Q: What does HSE03 give for ZrGe$_{3}$O$_{8}$ (P2/m)?
A: The computed band gap is 2.68 eV.

Q: What does hybrid DFT (HSE06) give for SrGeSb (R3)?
A: The computed band gap is 0.00 eV.

Q: What does PBE+D3(BJ) give for WMo3S8 (Pmm2) (remark: doubtful)?
A: The mean electron effective mass is 0.70 m_e.

Task: estimate the DFT-PBEsol result for Tl$_{3}$SbTe$_{3}$ (R3m).
Answer: mean distance to the nearest neighbour 3.023 Å and mean distance from the Te site to its first shell of neighbours 2.818 Å

Q: What does r²SCAN+rVV10 give for ZrTiCo$_{2}$Bi$_{2}$ (P$\bar{4}$m2) (remark: doubtful)?
A: The hole mass (harmonic mean over directions) is 1.095 m_e.

Q: What does PET-OMat-S (machine-learned potential) give for IrCo$_{3}$ (P$\bar{6}$m2) (+2% biaxial strain in the (0001) plane)?
A: The energy relative to the unstrained cell is 12.80 meV/atom and the mean in-plane stress, positive in tension is 8.095 GPa.

Q: What does SevenNet-0 (machine-learned potential) give for Ga$_{4}$Al$_{2}$P$_{3}$As$_{3}$ (P$\bar{4}$m2) (remark: without LO-TO splitting)?
A: The highest zone-center phonon frequency is 374 cm-1.

Task: estimate the rev-vdW-DF2 result for GaB$_{5}$N$_{3}$As$_{3}$ (P$\bar{6}$m2).
Answer: formation energy 0.55 eV/atom

Task: estimate the DFT-PBEsol result for CoNi2Si6 (Immm) (+1% uniaxial strain along [100]).
Answer: density of states within about 0.2 eV of the Fermi level 0.151 states/eV per atom

Q: What does DFT-PBE give for B6P (R-3m) (at 3 GPa)?
A: The lattice constant a is 5.966 Å, the lattice constant c is 11.79 Å, the density is 2.629 g/cm³, the mean distance to the nearest neighbour is 1.760 Å, the shortest distance from B to its first shell of neighbours is 1.729 Å and the longest distance from B to its first shell of neighbours is 1.907 Å.
In experiments on B6P (rhombohedral, R-3m) at ambient pressure, a = 5.992, c = 11.861 Å (ceramic, hexagonal setting, powder X-ray diffraction). In experiments on B6P (boron carbide type, R-3m) at ambient pressure, the density is 2.597 g/cm³ (300 K, X-ray).

Q: What does DFT-PBEsol give for TaCu$_{5}$ (P6$_{3}$22)?
A: The computed band gap is 0.00 eV.

Task: estimate the DFT-PBEsol result for Li$_{2}$SiO$_{3}$ (Cmc2$_{1}$) (-2.4% biaxial strain in the (001) plane).
Answer: hole mass (harmonic mean over directions) 2.659 m_e, energy relative to the unstrained cell 6.607 meV/atom and mean in-plane stress, positive in tension -4.237 GPa

Task: estimate the PET-OMat-S (machine-learned potential) result for ordered Mg$_{0.25}$Zn$_{0.75}$O (Amm2) (-1.6% uniaxial strain along [010]).
Answer: energy relative to the unstrained cell 1.196 meV/atom and uniaxial stress, positive in tension -1.950 GPa

Q: What does DFT (LDA) give for AgCu2Al (F-43m)?
A: The volume is 13.2 Å³/atom.

Task: estimate the DFT-PBEsol result for Ni$_{3}$AuCu$_{2}$Sn$_{2}$ (Pm) (-2.4% biaxial strain in the (001) plane).
Answer: lattice constant a 5.234 Å, lattice constant b 4.211 Å, lattice constant c 5.351 Å, density 11.07 g/cm³, mean distance to the nearest neighbour 2.535 Å and shortest distance from Cu to its first shell of neighbours 2.498 Å

Q: What does DFT-PBE give for ZrTiSi2 (Pmmm) (at 6 GPa) (remark: doubtful: the k-mesh, or the interpolation on it, may be too coarse)?
A: The density of states within about 0.2 eV of the Fermi level is 0.488 states/eV per atom and the mean Fermi velocity is 5.040 10⁵ m/s.